Computed values

Within PBEsol+U, KLaTi₂O₆ (Amm2) is found to have a calculated VBM–CBM gap of 2.16 eV. Within HSE06@PBE, Si₃ZrO₈ (Cmmm) is found to have a calculated VBM–CBM gap of 3.35 eV. When unstrained ZrO2 (phase not stated) is measured, the band gap is 5.7 eV (approximate). Within HSE06@PBE, ferroelectric orthorhombic ZrO₂ (under uniaxial strain of -3% in the [010] direction) is found to have a calculated VBM–CBM gap of 5.77 eV. When unstrained AgCl (Fm-3m) is measured, the band gap is 3.0 eV. rocksalt AgCl (under uniaxial strain of -0.8% in the [001] direction) was studied in GLLB-SC, where its calculated VBM–CBM gap equals 2.37 eV. Within PW91, HfWN₂ (P-6m2) (ε_biax = +1.2% in the (0001) plane) is found to have a calculated VBM–CBM gap of 0.00 eV. Sc8AlInN10 (P2/m) was studied in HSE (remark: doubtful: the step to a band edge, which was taken from another method's bands, may not hold here), where its calculated VBM–CBM gap equals 1.33 eV. Ge₃C₂ (R3m) was studied in LDA, where its calculated VBM–CBM gap equals 0.00 eV. Within LDA, ZrTi2CoSi4 (Pmm2) is found to have a calculated VBM–CBM gap of 0.00 eV.